DFT (PBEsol) gives monoclinic BaSnS2 (No. 14) a lattice constant a of 6.046 Å, a unit cell dimension b of 12.04 Å, a c of 6.196 Å, a ρ_calc of 4.749 g/cm3, a mean nearest-neighbour (NN) spacing of 2.693 Å and a lattice angle β of the conventional cell of 96.82 deg. In experiments on BaSnS2 (P21/c), a = 6.092, b = 12.162, c = 6.246 Å (monoclinic, P21/c setting, powder XRD, on the paper's own axes) and the density is 4.6298 g/cm³ (monoclinic, from X-ray cell). RPBE predicts that a neutral copper vacancy in trigonal Cu2Al3 (No. 164) (cell size N_atoms = 30) has a density of electronic states g(E) within roughly 0.4 eV on either side of the Fermi level of 0.296 states/eV per atom. PET-OMat-S (machine-learned potential) predicts that the (0001) surface of K3P (P63/mmc) (5.1 Å film) has a specific surface energy of 0.20 J m-2. PBE+D3(BJ) predicts that a sheet of MoSTe (P3m1) (4 layers) has a cleaving energy of 0.72 J m-2. PET-OMat-S (machine-learned potential) predicts that RuPtGeSi (P21) has a ΔHf of -0.40 eV atom⁻¹. MACE-MPA-0 (machine-learned potential) predicts that the (0 1 0) facet of orthorhombic Ti2HfCN2 (No. 71) (film 4.4 angstroms in thickness) has a specific surface energy of 1.75 J m-2. r²SCAN+rVV10 predicts that Fe substituting for Rh (12-fold site) in Rh3Si2 (P-3m1) (1 in 18) (remark: doubtful: it includes the strain energy of another functional's geometry) has an energy of substitution of 1.41 eV. DFT (PBEsol) gives the (010) surface of β-Ag2Te (P21/c) (6.6 Å film) a mean nearest-neighbour (NN) spacing of 2.713 Å, a film thickness (nucleus to nucleus) of 5.851 Å and a minimum nearest-neighbour distance of 2.685 Å. DFT (PBEsol) predicts that the (0 0 1) facet of rock-salt AlN (film 4.0 angstroms in thickness) has a mean nearest-neighbour (NN) spacing of 2.024 Å, a film thickness (nucleus to nucleus) of 2.121 Å and a minimum nearest-neighbour distance of 2.024 Å. DFT (r2SCAN) gives a neutral germanium vacancy (site 1 of 3) in trigonal Sn5SiGe6 (No. 157) (cell size N_atoms = 36) an average outward breathing displacement of the defect's nearest neighbours of -0.207 Å and a largest displacement of a host atom of 0.438 Å. DFT (r2SCAN) gives antimony replacing tin (site 1 of 3) in trigonal ordered Si0.5Sn0.5 (No. 156) (sublattice concentration 1/12) (remark: doubtful) a density of electronic states g(E) within roughly 0.4 eV on either side of the Fermi level of 0.222 states/eV per atom. DFT (PBEsol) gives the (100) surface of YMnSi (P4/nmm) (9.7 Å film) an electron work function of 3.55 eV.